Compound & Space group & System & Theory & Remark & Volume [A^3/atom] & expt. \\
\hline
Rb3ClBr2 & P-3m1 & - & PBEsol+SOC & - & 38 & - \\
BiSbIn2S6 & Pm & - & r²SCAN & - & 25 & - \\
Rb2PdHg2Cl8 & C2/m & - & GGA-PBEsol & - & 28 & volume = 27.85 Å³/atom (diffraction) \\
chalcopyrite CdSnP2 & I-42d & - & vdW-DF3-opt1 & - & 25 & - \\
barium tantalum phosphide (BaTa2P2) & I4/mmm & - & GGA-PBEsol & - & 21 & - \\
intermetallic Y3RuAl3Sn2 & P-62m & - & rev-vdW-DF2 & - & 22 & - \\
intermetallic Mg6LaSc & P4/mmm & - & LDA & - & 23 & - \\
magnesium lithium vanadium oxide (MgLiVO4) & Cmcm & at 5 GPa & vdW-DF2 & - & 11 & MgLiVO4 (Cmcm) at ambient pressure: volume = 10.80 Å³/atom (293 K, diffraction) \\
intermetallic Zn5Cu4 & I4/mmm & - & SG4 & - & 13 & - \\
hafnium vanadium silicide (HfV2Si6) & C222 & - & optB88-vdW & - & 14 & - \\
intermetallic BaAuIn3 & I4mm & - & optB86b-vdW & - & 28 & - \\
platinum telluride (Pt7Te) & Fm-3m & - & GGA-PBEsol & - & 16 & - \\
zirconium molybdenum nickel silicide (ZrMoNiSi3) & Amm2 & - & r²SCAN & - & 15 & - \\
HfIrPtNi & Pmmm & - & rMS-RPBEl & - & 15 & - \\
Ba2YAsO6 & Fm-3m & - & r²SCAN & - & 14 & - \\
antiperovskite Ca3SnO & Pm-3m & - & rSCAN & - & 22 & volume = 22.59 Å³/atom (diffraction) \\
intermetallic MgLaCu2 & R-3m & - & r²SCAN & - & 21 & - \\
intermetallic ZrPd2Au & I4/mmm & - & r²SCAN+SOC & - & 17 & - \\
wolframite-type ScTaO4 & P2/c & -2% uniaxial strain along [010] & HSE12s+SOC & - & 11 & - \\
ZnAlBO4 & I-4 & - & r²SCAN+D4 & - & 10 & - \\
rhombohedral barium titanium oxide & - & +3% biaxial strain in the (10-10) plane & rigid-ion Morse (force field) & doubtful & 13 & unstrained BaTiO3 (R3m): volume = 12.85 Å³/atom (diffraction) \\
MoSe3 & P6322 & - & LDA & - & 22 & - \\
intermetallic TaNb2Mn3 & P4/mmm & - & HSE06 & - & 14 & - \\
Tl2GeClBr3 & Immm & - & MACE-MPA-0 (machine-learned potential) & - & 35 & - \\
magnesium cadmium zinc selenide (MgCdZn2Se4) & I-42m & - & GGA-PBEsol & - & 25 & - \\
AlB2P3 & P3m1 & at 7.5 GPa & GGA-PBEsol & - & 13 & - \\
intermetallic Au2Pt & Immm & - & MS1 & - & 16 & - \\
In3GaS3Se3 & R3 & -1% biaxial strain in the (0001) plane & HSE12 & - & 22 & - \\
MoPd6Al & P4/mmm & - & r²SCAN+rVV10 & - & 15 & - \\
SiO2 (silicon dioxide) & C2221 & - & LDA & - & 15 & volume = 15.08 Å³/atom (diffraction) \\
GaAlPSb & Pmm2 & - & GGA-PBEsol & - & 24 & - \\
Pb4GeS3Se2 & I4mm & - & GGA-PBEsol & - & 26 & - \\